Simulation summary

Hf3SnO8 (P-43m) by DD-r²SCANH → computed E_gap 6.6 eV
Co6 Sn3 Ti1 Zr2 (Immm) by rVV10 → DOS near EF (about ±0.4 eV) 0.420 states/eV per atom, spin polarization near EF 21.01 %, max. atomic spin moment ms 1.066 μ_B
Ca2Os2Ge2C (C2/m), +1.2% shear strain between [010] and [001] by DFT-LDA → DOS near EF (about ±0.2 eV) 0.347 states/eV per atom
C1 Nb1 Ta1 (P-1) by vdW-DF2 → DOS near EF (about ±0.4 eV) 0.382 states/eV per atom
Bi1 O12 Y6 (R-3), ε_[0001] = -0.8%, uniaxial by MACE-MPA-0 (machine-learned potential) → ΔE vs. the undeformed cell 0.536 meV atom⁻¹, uniaxial normal stress (compression negative) -1.512 GPa
Cs1 Sn1 Te3 (P-1) by PET-OMat-S (machine-learned potential) → compression modulus 8 GPa
Bi1 In1 O4 (C2/c) by DFT-LDA → DOS near EF (about ±0.4 eV) 0.390 states/eV per atom
Sc4InN2S (P-6m2) by PET-MAD-S 1.6 (machine-learned potential) → VRH shear modulus G 92.03 GPa, isotropic Young's modulus in the Voigt–Reuss–Hill (VRH) scheme 213.9 GPa, second-order elastic constant C11 232.0 GPa, second-order elastic constant C12 45.35 GPa, second-order elastic constant C13 41.51 GPa, second-order elastic constant C33 229.6 GPa
Li2 O1 (Pnma) by PBE0 → computed smallest direct gap 8.229 eV
Al1 C4 Hf2 Zr1 (Pmmm) by r²SCAN → compression modulus 225 GPa
Ag3CuAl6 (P-3m1) by GGA-PBEsol (remark: without LO-TO splitting) → maximum zone-center phonon frequency (no LO-TO splitting) 357 1/cm
B2 WMo by HSE (remark: doubtful: it includes the strain energy of another functional's geometry) → total energy with respect to the Cmmm structure -7.63 meV atom⁻¹
Ge1 I4 Si3 Te4 (P1), biaxial ε∥ = -2.25%, (010) plane by HSE06+D3(BJ) → computed E_gap 1.3 eV
TaRu3 (P63/mmc) by r²SCAN (remark: without LO-TO splitting) → maximum zone-center phonon frequency (no LO-TO splitting) 232 1/cm
Ga1 In3 P2 Sb2 (Cm) by r²SCAN → largest normal-mode wavenumber at the simulation cell's Brillouin-zone center 331.4 1/cm
Fe5 O3 Zr1 (P31m) by SevenNet-0 (machine-learned potential) → lowest zone-center optical phonon frequency (negative if imaginary) 76.98 1/cm
Hf2ZrTiSe8 (C2/m) by r²SCAN+rVV10 (remark: doubtful) → electron band mass 0.53 m0
Ga1 Li1 S1 Se1 (I212121) by DD-r²SCANH → computed E_gap 4.4 eV
Ti2Pt2GeSi (R3m) by SevenNet-0 (machine-learned potential) → volume per atom 18 Å3/atom
C2 Ga1 S1 Zr4 (P-6m2) by SevenNet-0 (machine-learned potential) → ΔEf -1.0 eV per atom
AlN (Fm-3m), -2% biaxial strain in the (110) plane by QSGW → computed smallest direct gap 8.900 eV; vs experiment: AlN (F-43m): smallest direct gap = 5.93 eV (film, spectroscopic ellipsometry)
In1 O3 Sb1 (Pna21) by r²SCAN+D4 (remark: doubtful: it includes the strain energy of another functional's geometry) → ΔEf -1.5 eV per atom
chalcopyrite ZnSiN2 by PET-MAD-S 1.6 (machine-learned potential) → compression modulus 205 GPa
MgLaScIn (F-43m) by WC → DOS near EF (about ±0.2 eV) 0.838 states/eV per atom, average Fermi velocity 2.560 10⁵ m/s
Nb1 O4 W1 (Pm) by rVV10 → DOS near EF (about ±0.4 eV) 0.446 states/eV per atom, largest normal-mode wavenumber at the simulation cell's Brillouin-zone center 692.2 1/cm
Na2LiSbSe4 (I-4) by AM05 (remark: doubtful: it includes the strain energy of another functional's geometry) → ΔEf -0.7 eV per atom
S3 Y2 (Fddd) by r²SCAN → computed smallest direct gap 2.251 eV; vs experiment: S3 Y2 (monoclinic, P21/m): band gap = 2.58 eV
VCuAl (I4mm), on the lattice of TaCuAl by GGA-PBEsol → DOS near EF (about ±0.2 eV) 0.666 states/eV per atom, average Fermi velocity 2.904 10⁵ m/s, isotropically averaged Drude plasma energy 3.312 eV, Drude ħω_p (ab-plane component) 3.800 eV, direction-averaged resistivity scaling figure of merit (ρ0λ) 13.80 10⁻¹⁶ Ω m², in-plane ρλ product 10.47 10⁻¹⁶ Ω m²
Au2 Si1 Te4 Zn1 (I-42m) by HSE (remark: doubtful: the gap is so narrow that the bands may be inverted) → hole eff. mass (directional harmonic avg.) 0.083 m0
Nb1 Si2 Ti1 Y2 (P-4m2) by r²SCAN+D3(BJ)-ATM → volume per atom 20 Å3/atom
TiCrSn2O8 (Immm) by PET-OMat-S (machine-learned potential) → volume per atom 11 Å3/atom
zinc-blende CdSe (F-43m) by PET-OMat-S (machine-learned potential) → directionally averaged lattice thermal conductivity κL at room temperature 10.20 W m⁻¹ K⁻¹, average lattice thermal conductivity of the isotopically pure crystal at room temperature 10.50 W m⁻¹ K⁻¹; vs experiment: CdSe (P63mc): thermal conductivity = 9 W/(m K) (295 K)